DFT results

crystal	symmetry	case	functional	result	experimental value
GaAl6Sb4As3	No. 160	+3% equibiaxial strain in (0001)	DFT-r2SCAN	computed lowest direct band-gap energy E_dir 0.488 eV	-
brookite TiO2	Pbca	+1.5% uniaxial strain along [100]	B3PW91	computed lowest direct band-gap energy E_dir 4.022 eV	unstrained TiO2 (brookite, Pbca): band gap = 3.0 eV
Bi3S3O2	No. 139	external pressure of 3 GPa	vdW-DF-C09	computed lowest direct band-gap energy E_dir 0.208 eV	-
SrPbNb4O12	No. 10	-	DFT-PBEsol	computed lowest direct band-gap energy E_dir 2.920 eV	-
β-Si3N4	-	-1.6% strain applied along the [0001] axis	GFN1-xTB (tight binding)	computed lowest direct band-gap energy E_dir 5.048 eV	unstrained Si3N4 (γ, spinel, Fd-3m): band gap = 5.05 eV (direct)
Sn2BiNbO6	R3	-	GW (G₀W₀@r²SCAN)	computed lowest direct band-gap energy E_dir 3.763 eV	-
ordered Mg0.125Zn0.875O	No. 8	-	PBE0@PBE	computed lowest direct band-gap energy E_dir 3.589 eV	-
C10H8N2	No. 14	external pressure of 4.5 GPa	r²SCANh	computed lowest direct band-gap energy E_dir 3.717 eV	-
Pb2S3	No. 14	-	DFT-HSE06	computed lowest direct band-gap energy E_dir 0.899 eV	-
Zn7S3Se4	No. 44	-1% equibiaxial strain in (001)	DFT-HSE06	computed lowest direct band-gap energy E_dir 2.576 eV	-
Ca3GeO	No. 74	+1% strain applied along the [100] axis	HSE03	computed lowest direct band-gap energy E_dir 0.453 eV	unstrained Ca3GeO (Imma): band gap = 0.8 eV (powder, diffuse reflectance)
Mg3Cd2ZnTe6	No. 156	-	M06-SX	computed lowest direct band-gap energy E_dir 2.102 eV	-
Ga2Al4P3As3	No. 8	-	DFT-HSE06	computed lowest direct band-gap energy E_dir 2.193 eV	-
ZnSnCl6	No. 148	-	WC	computed lowest direct band-gap energy E_dir 1.784 eV	-
CaTiPb2O6	No. 99	-	DFT (LDA)	computed lowest direct band-gap energy E_dir 1.705 eV	-
Pd2SiS6	No. 12	-	HSE06+D3(BJ)	computed lowest direct band-gap energy E_dir 1.424 eV; directionally averaged hole effective mass (harmonic mean) 1.070 m0; 50th-percentile optical transition energy 3.104 eV	-
MgHg2Se3	Cc	-	DFT-r2SCAN	computed lowest direct band-gap energy E_dir 0.562 eV	-
chalcopyrite AgGaSe2	-	+1.5% [110]/[001] shear strain	DFT-HSE06	computed lowest direct band-gap energy E_dir 1.417 eV; directionally averaged hole effective mass (harmonic mean) 0.310 m0; elastic strain energy 0.458 meV atom⁻¹; shear stress 0.378 GPa	unstrained AgGaSe2 (I-42d): band gap = 1.83 eV (direct)
NaAl2S3I	No. 8	-	DFT-HSE06	computed lowest direct band-gap energy E_dir 3.473 eV	-
Li2PbSnS2Se2	No. 3	+1.5% biaxial strain in (001), no Poisson relaxation	DFT-HSE06	computed lowest direct band-gap energy E_dir 2.881 eV; elastic strain energy 2.008 meV atom⁻¹; avg. in-plane stress (+ = tension) 0.969 GPa	-
SO3	P-421c	-	LC-ωPBE	computed lowest direct band-gap energy E_dir 13.48 eV	-
C2MgN2Se2	No. 14	external pressure of 4.5 GPa	MN15-L	computed lowest direct band-gap energy E_dir 3.312 eV	-
BiCsSe2	R-3m	-	DFT-HSE06	computed lowest direct band-gap energy E_dir 2.052 eV	-
AgHf2N3	No. 164	lattice parameters set to NaHf2N3 values	DD-PBE0	computed lowest direct band-gap energy E_dir 2.738 eV	-